Computed values

Crystal  Symmetry  experimental value  Method  Result
CoBO3  R-3c  -  PBE  density 4.87 g/cm³; energy above competing phases 89 meV/atom; cohesive energy 5.74 eV/atom
NaBeN  Pnma  -  G₀W₀@r2SCAN  computed excess of the least direct gap over the band gap by G0W0, before the exciton 0.15 eV
WCo2Pd2  C2/m  -  r2SCAN  formation energy 0.12 eV/atom
Ta2GaC  R3m  -  r2SCAN  volume 14.1 Å³/atom
CaTeO3  P2_1  volume = 17.48 Å³/atom (diffraction)  r2SCAN  volume 17.2 Å³/atom
Ag2Te4IBr  C2  -  r2SCAN+rVV10  volume 33.1 Å³/atom
AuSc2F8  C2/m  -  r2SCAN+rVV10  largest atomic moment 0.59 μB; magnetisation 0.00 T; lead of parallel spins over the best other order -3.7 meV per magnetic atom
MgO2  Pa-3  formation enthalpy = -148.9 kcal/mol, or -2.152 eV/atom (298 K)  r2SCAN  formation energy -1.87 eV/atom
beta-NbON  -  -  r2SCAN  formation energy -2.00 eV/atom
CaSm3Be  Pm-3m  -  r2SCAN  formation energy 0.27 eV/atom
LuOs2  Fd-3m  -  r2SCAN  density 17.76 g/cm³; energy above competing phases 60 meV/atom; cohesive energy 7.20 eV/atom; states at Fermi level 1.01 per eV per atom
Ag2IBr  Pmmm  -  r2SCAN+rVV10  volume 25.8 Å³/atom
tetragonal perovskite KMnF3  I4/mcm  KMnF3 (Pm-3m): Curie-Weiss temperature = -158 K  r2SCAN+U fit to orders  magnon bandwidth by the fit to orders 12 meV; Curie-Weiss temperature by the fit to orders -121 K; magnon speed by the fit to orders 4.4 km/s; mean-field Néel temperature by the fit to orders 113 K
Li2Os2B  P63/mmc  -  r2SCAN  volume 13.2 Å³/atom
Rb2AgVSe4  Fddd  -  r2SCAN+rVV10  density 4.43 g/cm³; energy above competing phases -28 meV/atom; cohesive energy 3.57 eV/atom
RbPt2  Cmmm  -  r2SCAN  density 10.87 g/cm³; states at Fermi level 0.342 per eV per atom
B12O17Cl2  C2  -  r2SCAN+rVV10  volume 11.0 Å³/atom
Co3Fe2F15  C2/c  -  r2SCAN+U  density 3.86 g/cm³; energy above competing phases 1 meV/atom
Sn2(PO4)I  Ama2  -  r2SCAN+rVV10  shear modulus 17 GPa; Young's modulus 44 GPa
Be4In5Al3S16  P-1  -  r2SCANh  formation energy -1.03 eV/atom
YCo5P3  Cmcm  -  r2SCAN  volume 12.6 Å³/atom
Mn2TiTcO6  R3  -  r2SCAN  magnetic moment 0.70 μB/atom
Mg3Ni2Sb  Fmm2  -  PBE  width of the middle 80% of the filled Ni d states 1.89 eV
Gd2Os2O11  I4/mmm  -  r2SCAN  volume 14.8 Å³/atom